Simulation summary

HSE06 gives ilmenite SnCdO3 in No. 148 a theoretical largest eigenvalue gap in the neighborhood of the Fermi level of 2.841 eV and a theoretical E_LUMO − E_HOMO of 2.841 eV. As measured, SnCdO3 (R-3) has a band gap of 3.07 eV (ilmenite).
r²SCAN+D3(BJ)-ATM predicts that a neutral vacancy on the As sublattice (VAs) (site 4 of 4) in Al3As2Sb in No. 6 (48-atom cell) has a theoretical largest eigenvalue gap in the neighborhood of the Fermi level of 0.328 eV and a theoretical E_LUMO − E_HOMO of 0.328 eV.
HISS predicts that Sn substituting for Ta in CuTa2O6 in Immm (1 in 8) (remark: doubtful) has a theoretical largest eigenvalue gap in the neighborhood of the Fermi level of 2.436 eV. Experimentally, undoped CuTa2O6 (phase not stated) has a band gap of 2.4 eV.
N12-SX predicts that AlGdO3 perovskite has a theoretical largest eigenvalue gap in the neighborhood of the Fermi level of 6.762 eV, a theoretical E_LUMO − E_HOMO of 6.762 eV and a largest on-site spin moment of 6.836 μ_B. Experimentally, AlGdO3 (Pnma) has an optical gap of 7.08 eV (host exciton energy) and an ordered moment of 6.1 μB (for Gd, below 0.83 of the Néel temperature, neutron diffraction).
HSE06+D3(BJ) gives Sn3HfS6Se2 in No. 156 a theoretical largest eigenvalue gap in the neighborhood of the Fermi level of 1.180 eV and a theoretical E_LUMO − E_HOMO of 1.180 eV.
HSE06 gives Mn replacing Fe (MnFe) in FeAgS2O8 in No. 12 (1 in 4) (remark: not the ground state) a theoretical largest eigenvalue gap in the neighborhood of the Fermi level of 1.949 eV, a theoretical E_LUMO − E_HOMO of 1.949 eV, a net spin magnetisation per cell of 19 μ_B and a largest on-site spin moment of 4.215 μ_B.
HISS predicts that Fe replacing Cu (FeCu) (site 2 of 2) in Cu3PSe4 in No. 31 (1 in 12) has a theoretical largest eigenvalue gap in the neighborhood of the Fermi level of 1.566 eV, a theoretical E_LUMO − E_HOMO of 1.566 eV, a net spin magnetisation per cell of 3 μ_B and a largest on-site spin moment of 2.851 μ_B. As measured, undoped Cu3PSe4 (Pmn21) has a band gap of 1.4 eV (powder, 295 K, diffuse reflectance).
TASK gives Ag replacing Mg (AgMg) in trirutile Ta2MgO6 (1 in 4) a theoretical largest eigenvalue gap in the neighborhood of the Fermi level of 2.613 eV and a theoretical E_LUMO − E_HOMO of 0.000 eV. When Ta2MgO6 (P42/mnm) is measured, the optical gap is 4.28 eV (at an unstated temperature, from the absorption edge in transmission, on a single crystal).
HSE06 predicts that a neutral Sn vacancy (site 1 of 2) in MgSn4Te5 in C2/m (30-atom cell) has a theoretical largest eigenvalue gap in the neighborhood of the Fermi level of 0.559 eV and a theoretical E_LUMO − E_HOMO of 0.000 eV.
r2SCAN predicts that Nb substituting for Hf in SrHfO3 in R-3c (1 in 6) has a theoretical largest eigenvalue gap in the neighborhood of the Fermi level of 3.280 eV and a theoretical E_LUMO − E_HOMO of 0.081 eV. Experiment gives undoped SrHfO3 (cubic perovskite, Pm-3m) a band gap of 6.1 eV.
HSE06+D3(BJ) gives Au replacing Ga (AuGa) (site 1 of 2) in 3R-GaSe (1 in 14) a theoretical largest eigenvalue gap in the neighborhood of the Fermi level of 0.811 eV and a theoretical E_LUMO − E_HOMO of 0.441 eV. Measurements on undoped GaSe (R3m) find a band gap of 2.0 eV.
HSE06 predicts that Zn replacing Co (ZnCo) in La2CoAlO6 (lanthanum cobalt aluminum oxide) in No. 148 (1 in 4) (remark: doubtful: the cells may be in different spin or electronic states, so their differences needn't come from the stated change) has a theoretical largest eigenvalue gap in the neighborhood of the Fermi level of 3.312 eV.
HSE06 predicts that a neutral native Cu interstitial (Cu_i) in RbCu2Br3 (rubidium copper bromide) in No. 63 (24-atom cell) has a theoretical largest eigenvalue gap in the neighborhood of the Fermi level of 1.550 eV, a theoretical E_LUMO − E_HOMO of 0.531 eV, a net spin magnetisation per cell of 1 μ_B and a largest on-site spin moment of 0.186 μ_B.
M06-2X predicts that a neutral vacancy on the Te sublattice (VTe) (site 6 of 6) in Mg3Cd2HgTe6 (magnesium cadmium mercury telluride) in No. 8 (36-atom cell) has a theoretical largest eigenvalue gap in the neighborhood of the Fermi level of 4.175 eV and a theoretical E_LUMO − E_HOMO of 4.175 eV.
r2SCAN predicts that a neutral Ga-on-As antisite (next to 4 Ga) in Ga2BAs3 in I-4m2 (54-atom cell) has a theoretical largest eigenvalue gap in the neighborhood of the Fermi level of 0.377 eV and a theoretical E_LUMO − E_HOMO of 0.000 eV.
PBE0 gives W3Mg6O14N in No. 8 (middle pair) a theoretical largest eigenvalue gap in the neighborhood of the Fermi level of 3.895 eV and a theoretical E_LUMO − E_HOMO of 3.895 eV.
HSE06 gives In4Ga4P3As5 in P3m1 a theoretical largest eigenvalue gap in the neighborhood of the Fermi level of 0.598 eV and a theoretical E_LUMO − E_HOMO of 0.598 eV.
RS-DDH gives Pt replacing Hf (PtHf) in scheelite HfGeO4 (1 in 4) a theoretical largest eigenvalue gap in the neighborhood of the Fermi level of 4.144 eV and a theoretical E_LUMO − E_HOMO of 4.144 eV.
SOGGA gives F substituting for O (site 1 of 3) in Li3MnO4 in Pmn21 (12.5% F) (remark: doubtful) a theoretical largest eigenvalue gap in the neighborhood of the Fermi level of 1.415 eV.
PBEsol predicts that F replacing O (F_O) (site 1 of 4) in VHfSi2O7 in No. 5 (1 in 21) has a theoretical largest eigenvalue gap in the neighborhood of the Fermi level of 0.397 eV and a theoretical E_LUMO − E_HOMO of 0.000 eV.
HSE06 predicts that a neutral vacancy on the Sb sublattice (VSb) in Cs2SnSb2 (cesium tin antimonide) in No. 15 (30-atom cell) has a theoretical largest eigenvalue gap in the neighborhood of the Fermi level of 0.611 eV, a theoretical E_LUMO − E_HOMO of 0.611 eV, a net spin magnetisation per cell of 1 μ_B and a largest on-site spin moment of 0.157 μ_B.
DD-PBE0 gives Zn4Cd2STe5 in No. 1 a theoretical largest eigenvalue gap in the neighborhood of the Fermi level of 1.559 eV and a theoretical E_LUMO − E_HOMO of 1.559 eV.
PBEsol predicts that Zn substituting for Ga in In2GaAlS6 in C2/c (1 in 4) has a theoretical largest eigenvalue gap in the neighborhood of the Fermi level of 1.254 eV and a theoretical E_LUMO − E_HOMO of 0.000 eV.
LDA gives Bi replacing Hg (BiHg) (3-fold site) in Cs2Hg3Sn2S8 (cesium mercury tin sulfide) in No. 2 (1 in 6) a theoretical largest eigenvalue gap in the neighborhood of the Fermi level of 1.202 eV and a theoretical E_LUMO − E_HOMO of 0.000 eV.
r2SCAN predicts that a neutral native Li interstitial (Li_i) in LiTl2GaF6 (lithium thallium gallium fluoride) in No. 164 (30-atom cell) has a theoretical largest eigenvalue gap in the neighborhood of the Fermi level of 5.045 eV and a theoretical E_LUMO − E_HOMO of 0.000 eV.
GW (G₀W₀@HSE06) gives W replacing Ge (WGe) in wurtzite-stannite ZnCu2GeS4 (1 in 4) a theoretical largest eigenvalue gap in the neighborhood of the Fermi level of 1.491 eV and a theoretical E_LUMO − E_HOMO of 1.491 eV. In the lab, undoped ZnCu2GeS4 (orthorhombic, Pmn21) shows a band gap of 2.2 eV.
SCAN0 predicts that Lu substituting for Bi in skippenite (Bi2Se2Te) in R-3m (1 in 14) has a theoretical largest eigenvalue gap in the neighborhood of the Fermi level of 1.995 eV and a theoretical E_LUMO − E_HOMO of 1.995 eV. Experimentally, undoped Bi2Se2Te (alloy, R-3m) has a band gap of 0.25 eV (ARPES at 10-80 K).
HSE06 gives Cr replacing Te (CrTe) in alpha-TeO2 in No. 92 (1 in 8) a theoretical largest eigenvalue gap in the neighborhood of the Fermi level of 2.746 eV and a net spin magnetisation per cell of 2 μ_B. Experiment gives TeO2 (P41212) an optical gap of 3.69 eV (from a Tauc plot for an indirect gap, at room temperature, by diffuse reflectance, on a powder).
rVV10 gives a neutral F interstitial in MnTe2S6 in C2/m (27-atom cell) a theoretical largest eigenvalue gap in the neighborhood of the Fermi level of 0.285 eV and a theoretical E_LUMO − E_HOMO of 0.285 eV.
r²SCAN+D3(BJ) gives N replacing O (NO) (next to 3 Ge) in TiGeO4 in No. 47 (6.25% N) a theoretical largest eigenvalue gap in the neighborhood of the Fermi level of 1.753 eV and a theoretical E_LUMO − E_HOMO of 1.753 eV.
LDA+U gives Be replacing Fe (BeFe) in rhombohedral FeBiO3 (1 in 8) a theoretical largest eigenvalue gap in the neighborhood of the Fermi level of 1.942 eV and a theoretical E_LUMO − E_HOMO of 0.000 eV.
HSE06 gives Hg2CdSTe2 in No. 5 a theoretical largest eigenvalue gap in the neighborhood of the Fermi level of 1.942 eV and a theoretical E_LUMO − E_HOMO of 1.942 eV.